In the lab, SnS (Pnma) shows an electronic permittivity of 14 (single crystal, along c, 300 K, oscillator fit to polarised far-infrared reflectivity). r2SCAN with independent particles and G0W0's gap gives tin monosulfide (Pnma, orthorhombic) an ion-clamped dielectric constant within the independent-particle approximation (IPA) of 14.22, a variation of the optical absorption onset with polarisation of 0.30 eV, a maximum theoretical power conversion efficiency (PCE) of a solar absorber layer 500 nm thick of 24.9 % and an optical absorption coefficient α at 1064 nm of 0.00 per μm.